{"formula": "CuHg2AlTe4 (copper mercury aluminum telluride)", "sg": "I-42m", "xc": "r2SCAN meta-GGA", "E_form [eV per atom]": -0.30}
{"formula": "Ta3SiC2", "sg": "P63/mmc", "case": "neutral point defect v_{Si}", "xc": "r2SCAN meta-GGA", "change in net magnetic moment per vacancy [Bohr magnetons]": 0.00}
{"formula": "rock-salt MgS", "sg": "Fm-3m", "xc": "AFQMC on the volume (with the RPA's size correction and r2SCAN's curve)", "AFQMC atomic volume [Å³/atom]": 17.39, "B_AFQMC [GPa]": 83, "observed": "volume 17.61 Å³/atom (diffraction), bulk modulus 78.9 GPa"}
{"formula": "rhombohedral potassium niobate", "sg": "R3m", "xc": "HSE06 hybrid DFT", "calculated band gap [eV]": 3.67}
{"formula": "ZnMnO3 (zinc manganese oxide)", "sg": "R-3", "case": "(01-12) surface, against: CdTe", "xc": "HSE06, as a correction to r2SCAN+rVV10", "IP_HSE06 [eV]": 7.47, "electron affinity (EA) from the HSE06 hybrid functional [eV]": 4.09}
{"formula": "ScIrO4 (scandium iridium oxide)", "sg": "P21/c", "xc": "r2SCAN meta-GGA", "E_form [eV per atom]": -2.06}
{"formula": "Co3Ga2Ge2 (cobalt gallium germanide)", "sg": "R-3m", "case": "(11-20) surface, no spin", "xc": "r2SCAN+rVV10", "work function [eV]": 4.80}
{"formula": "Gd2Hg intermetallic", "sg": "P63/mmc", "xc": "r2SCAN+rVV10", "mean atomic volume [Å³/atom]": 27.3}